{"compound": "Ga2SSeTe", "space_group": "Cm", "method": "DFT (PBEsol)", "remark": "without LO-TO splitting", "top zone-centre optical mode [cm-1]": 328}
{"compound": "C7H3F2N", "space_group": "P2_1/m", "system": "at 3 GPa", "method": "PET-OMAD-S+D3(BJ) (machine-learned potential)", "remark": "without LO-TO splitting", "top zone-centre optical mode [cm-1]": 3169}
{"compound": "Hg4CdSe2Te3", "space_group": "I-4m2", "method": "DFT (PBEsol)", "remark": "without LO-TO splitting", "top zone-centre optical mode [cm-1]": 157}
{"compound": "Cu2YGeP", "space_group": "I4mm", "method": "hybrid DFT (HSE06)", "remark": "without LO-TO splitting", "top zone-centre optical mode [cm-1]": 368}
{"compound": "C10H4Br2N4S4", "space_group": "P2_1/c", "system": "at 2 GPa", "method": "rVV10", "remark": "without LO-TO splitting", "top zone-centre optical mode [cm-1]": 3170}
{"compound": "AlBaGeH", "space_group": "P3m1", "system": "+1.5% uniaxial strain along [0001], other dimensions held", "method": "DFT (PBEsol)", "remark": "without LO-TO splitting", "top zone-centre optical mode [cm-1]": 1240, "observed": "unstrained AlBaGeH (P3m1): highest zone-centre phonon = 1250 cm⁻¹ (powder, infrared and inelastic neutron scattering)"}
{"compound": "Al6Ag2CoRu", "space_group": "P3m1", "method": "SevenNet-0 (machine-learned potential)", "remark": "without LO-TO splitting", "top zone-centre optical mode [cm-1]": 347}
{"compound": "UH2O4", "space_group": "Cmce", "system": "+3% biaxial strain in the (100) plane", "method": "r2SCAN+D3(BJ)", "remark": "without LO-TO splitting", "top zone-centre optical mode [cm-1]": 3571}
{"compound": "C5H10N2O6", "space_group": "P2_1", "system": "at 8 GPa", "method": "rVV10", "remark": "doubtful: the cell isn't fully relaxed; without LO-TO splitting", "top zone-centre optical mode [cm-1]": 3548}
{"compound": "Hg4Pb2SSe5", "space_group": "P3m1", "method": "PET-OMat-S (machine-learned potential)", "remark": "without LO-TO splitting", "top zone-centre optical mode [cm-1]": 184}
{"compound": "Cd2SiTe4", "space_group": "I-42m", "method": "DFT (PBEsol)", "remark": "without LO-TO splitting", "top zone-centre optical mode [cm-1]": 360}
{"compound": "Au3Ge", "space_group": "Imm2", "method": "DFT (PBEsol)", "remark": "without LO-TO splitting", "top zone-centre optical mode [cm-1]": 185}
{"compound": "Al2Se5", "space_group": "C2/m", "method": "PET-MAD-S 1.6+D3(BJ) (machine-learned potential)", "remark": "without LO-TO splitting", "top zone-centre optical mode [cm-1]": 464}
{"compound": "ZnPb2S3", "space_group": "Amm2", "method": "SevenNet-0 (machine-learned potential)", "remark": "without LO-TO splitting", "top zone-centre optical mode [cm-1]": 277}
{"compound": "Ga4ZnAu3Sr2", "space_group": "P-4m2", "method": "DFT (PBEsol)", "remark": "without LO-TO splitting", "top zone-centre optical mode [cm-1]": 190}
{"compound": "C29H23OP", "space_group": "Cc", "method": "PET-OMAD-S+D3(BJ) (machine-learned potential)", "remark": "doubtful: the cell isn't fully relaxed; without LO-TO splitting", "top zone-centre optical mode [cm-1]": 3111}
{"compound": "Al5CuFe4", "space_group": "P4/mmm", "method": "EAM (force field)", "remark": "without LO-TO splitting", "top zone-centre optical mode [cm-1]": 274}
{"compound": "InGa2B3N6", "space_group": "P-62m", "method": "PET-OMat-S+D3(BJ) (machine-learned potential)", "remark": "without LO-TO splitting", "top zone-centre optical mode [cm-1]": 1167}
{"compound": "fluorite-type nickel disilicide", "system": "+1.5% biaxial strain in the (001) plane", "method": "WC", "remark": "without LO-TO splitting", "top zone-centre optical mode [cm-1]": 357}
{"compound": "SbB3P3As", "space_group": "Cm", "method": "PET-OMat-S (machine-learned potential)", "remark": "without LO-TO splitting", "top zone-centre optical mode [cm-1]": 858}
{"compound": "Co2Ta2SiGe", "space_group": "Pm", "method": "MACE-MPA-0 (machine-learned potential)", "remark": "without LO-TO splitting", "top zone-centre optical mode [cm-1]": 331}
{"compound": "Ga3Co3MoTi", "space_group": "P-4m2", "method": "PET-OMat-S (machine-learned potential)", "remark": "without LO-TO splitting", "top zone-centre optical mode [cm-1]": 296}
{"compound": "SnCoPt", "space_group": "C2/m", "method": "MACE-MPA-0 (machine-learned potential)", "remark": "without LO-TO splitting", "top zone-centre optical mode [cm-1]": 182}
{"compound": "Cu2PdSi", "space_group": "I-4m2", "method": "PET-OMat-S (machine-learned potential)", "remark": "without LO-TO splitting", "top zone-centre optical mode [cm-1]": 234}